Simulation summary

galena (PbS) by DFT (PBE) -> volume 27.0 Å3/atom; vs expt.: volume = 26.15 Å³/atom (diffraction)
Sn2Ge4Se3Te3 in Cm by DFT (PBEsol) -> volume 25.8 Å3/atom
1T-PtSe2 in P-3m1 by PBE+D3(BJ) -> volume 19.8 Å3/atom; vs expt.: volume = 20.18 Å³/atom (diffraction)
NbTaHfC<sub>3</sub> in Imm2 by r2SCAN meta-GGA -> volume 11.6 Å3/atom
rosiaite-type PbSb<sub>2</sub>O<sub>6</sub> by DFT (PBEsol) -> volume 14.7 Å3/atom; vs expt.: volume = 14.49 Å³/atom (diffraction)
ordered Si<sub>0.5</sub>Sn<sub>0.5</sub> in Imm2 by DFT (PBEsol) -> volume 26.7 Å3/atom
Bi<sub>2</sub>SeSI<sub>2</sub> in Pmc2<sub>1</sub> by AM05 (remark: doubtful: it relaxed to a cell whose proportions differ from the given one's by over 8%) -> volume 35.2 Å3/atom
InSb-I by r2SCAN meta-GGA -> volume 35.2 Å3/atom; vs expt.: volume = 34.12 Å³/atom (diffraction)
Al3GaO6 in Cm by SevenNet-0 (machine-learned potential) -> volume 10.0 Å3/atom
ordered In<sub>0.5</sub>Al<sub>0.5</sub>N in P3m1 by SevenNet-l3i5 (machine-learned potential) -> volume 13.3 Å3/atom
anatase HfO2 in I41/amd by DFT (PBE) -> volume 14.2 Å3/atom; vs expt.: HfO2 (P21/c): volume = 11.53 Å³/atom (diffraction)
Sn<sub>3</sub>TiO<sub>8</sub> in P3m1 by DFT (PBEsol) -> volume 27.6 Å3/atom
IrSnO<sub>4</sub> in I4<sub>1</sub>md by DFT (PBEsol) -> volume 11.4 Å3/atom
Ca2Si in Fm-3m by DFT (PBEsol) -> volume 30.0 Å3/atom
Rh2O3(II)-type Al<sub>2</sub>O<sub>3</sub> by DFT (PBE) -> volume 8.6 Å3/atom; vs expt.: Al2O3 (R-3c): volume = 8.47 Å³/atom (diffraction)
NaBiF6 in Fm-3m by r2SCAN meta-GGA (remark: doubtful) -> volume 19.2 Å3/atom; vs expt.: NaBiF6 (R-3): volume = 16.36 Å³/atom (diffraction)
SiC in P6<sub>3</sub>/mmc by non-SCC DFTB (tight binding) -> volume 11.5 Å3/atom; vs expt.: SiC (R3m): volume = 10.33 Å³/atom (diffraction)
hexagonal GaTe by r2SCAN+D3(BJ) -> volume 30.3 Å3/atom; vs expt.: GaTe (C2/m): volume = 29.94 Å³/atom (diffraction)
Cd2SSe in P3m1 by DFT (PBE) -> volume 27.9 Å3/atom
In<sub>8</sub>CuAu in C222 by DFT (PBE) -> volume 24.8 Å3/atom
rock salt SnSe in Fm-3m by DFT (PBE) -> volume 27.8 Å3/atom; vs expt.: volume = 27.27 Å³/atom (diffraction)
ordered In<sub>0.5</sub>Ga<sub>0.5</sub>As<sub>0.25</sub>P<sub>0.75</sub> in Pm by DFT (PBE) -> volume 24.2 Å3/atom
TaNbC in P3m1 by DFT (PBE) -> volume 14.0 Å3/atom
ordered InSe<sub>0.5</sub>S<sub>0.5</sub> in R3m by PET-MAD-S 1.6+D3(BJ) (machine-learned potential) -> volume 27.7 Å3/atom
zircon-type ScPO<sub>4</sub> in I4<sub>1</sub>/amd by optB88-vdW -> volume 10.6 Å3/atom; vs expt.: volume = 10.50 Å³/atom (diffraction)
NbTiO4 in Cmmm by DFT (PBEsol) -> volume 11.0 Å3/atom
AlBN<sub>2</sub> in P3m1 by MACE-MPA-0 (machine-learned potential) -> volume 8.3 Å3/atom
CuAgNi<sub>4</sub>Sb<sub>2</sub> in P4/mmm by DFT (PBEsol) -> volume 13.6 Å3/atom
SnC in P3m1 by r2SCAN meta-GGA -> volume 16.5 Å3/atom
ZnLi<sub>2</sub>Ge in F-43m by DFT (PBEsol) -> volume 14.2 Å3/atom; vs expt.: volume = 14.28 Å³/atom (diffraction)
ordered BaZr<sub>0.5</sub>Hf<sub>0.5</sub>O<sub>3</sub> in P4/mmm by rSCAN -> volume 14.7 Å3/atom
ordered NbMoSe<sub>2.5</sub>S<sub>0.5</sub> in Pm by r2SCAN meta-GGA -> volume 19.7 Å3/atom